First-principles data

- α-quartz SiO2 (P3221), +1% biaxial strain in the (0001) plane: PET-OMAD-S+D3(BJ) (machine-learned potential) volume 12.6 Å³ per atom; vs lab value: unstrained SiO2 (P3221): volume 12.54 Å³/atom (diffraction)
- ReO3-type WO3, +0.8% biaxial strain in the (001) plane: GGA-PBEsol volume 14.0 Å³ per atom; vs lab value: unstrained WO3 (P21/c): volume 13.24 Å³/atom (diffraction)
- Si5C3Ge2 (Imm2), at 6 GPa: PET-MAD-S 1.6 (machine-learned potential) volume 13.9 Å³ per atom
- AlGaO3 (R32), R32 order with 75% unlike pairs: SevenNet-l3i5 (machine-learned potential) volume 9.4 Å³ per atom
- zinc-blende GaAs: RPBE volume 25.1 Å³ per atom; vs lab value: volume 22.59 Å³/atom (diffraction)
- Fe2ScLiO4 (P4/mmm), at 8 GPa: SevenNet-l3i5 (machine-learned potential) volume 10.6 Å³ per atom
- ordered Mg0.5Zn0.5O (R-3m), -1.5% biaxial strain in the (0001) plane: r²SCAN volume 9.3 Å³ per atom
- CdI2-type HfS2, -1% biaxial strain in the (0001) plane: PBE+D3(BJ) volume 21.2 Å³ per atom